Calculations on hexagonal Si2CGe (P63mc) (biaxially strained by -2.25% in the (0001) plane, cell otherwise fixed) with hybrid DFT (HSE06) yield a theoretical band gap of 0.00 eV. Calculations on B1 BaO (ε_biax = +2.4% in the (001) plane) with DFT (LDA) yield a theoretical band gap of 1.60 eV. As measured, unstrained BaO (rocksalt, Fm-3m) has a band gap of 4.0 eV. Calculations on monoclinic LuVO4 (P2/c) with WC yield a theoretical band gap of 1.75 eV. In experiments on LuVO4 (I41/amd), the band gap is 3.79 eV (normal-incidence reflectance maximum). Calculations on tetragonal ordered TiSi0.5Sn0.5 (I-4m2) with hybrid DFT (HSE06) yield a theoretical band gap of 0.00 eV. With TASK, we obtain for 1T-SnS2 ([11-20] axis strained uniaxially by +2.4%) a theoretical band gap of 1.92 eV. When SnS2 (P-3m1) is measured, the band gap is 2.22 eV (single crystal, n-type, grown by chlorine vapor transport). With HLE16, we obtain for Ba2ScAuO6 (Fm-3m) a theoretical band gap of 0.81 eV. With hybrid DFT (HSE06), we obtain for orthorhombic GeZr3C3Sn (Pmm2) a theoretical band gap of 0.00 eV. With HSE12, we obtain for delta′-NbN ([0001] axis strained uniaxially by -0.8%) a theoretical band gap of 0.00 eV. Experiment gives unstrained NbN (phase not stated) a band gap of 0 eV (a metal, no gap). With hybrid DFT (HSE06), we obtain for hexagonal AuAlO2 (P63/mmc) (at the lattice parameters of AuRhO2) a theoretical band gap of 1.80 eV. With hybrid DFT (HSE06), we obtain for orthorhombic Ga5Sn (Cmmm) (remark: doubtful: it relaxed to a cell whose proportions differ from the given one's by over 8%) a theoretical band gap of 0.00 eV. Calculations on orthorhombic BaSrMg (Imma) (at the lattice parameters of BaCaMg) with HSE12s yield a theoretical band gap of 0.00 eV. Calculations on CaTlSbBr3Cl3 (P1) with ωB97X yield a theoretical band gap of 7.69 eV. With HSE12, we obtain for Sc5GaN6 (P2/m) a theoretical band gap of 1.70 eV. With PBEsol+DMFT, we obtain for InFeF6 (P-1) (-1% uniaxial strain along [11-20]) a theoretical band gap of 6.12 eV. Calculations on orthorhombic Sr2BiInS5 (Cmc21) with hybrid DFT (HSE06) yield a theoretical band gap of 2.35 eV. Calculations on tetragonal ordered In0.6Al0.4P (I-4m2) (ε_biax = -2% in the (001) plane) with DFT-PBEsol yield a theoretical band gap of 1.23 eV. Measurements on In0.6Al0.4P (alloy, P63mc) find a band gap of 2.23 eV (nanostructure, 300 K, photoluminescence).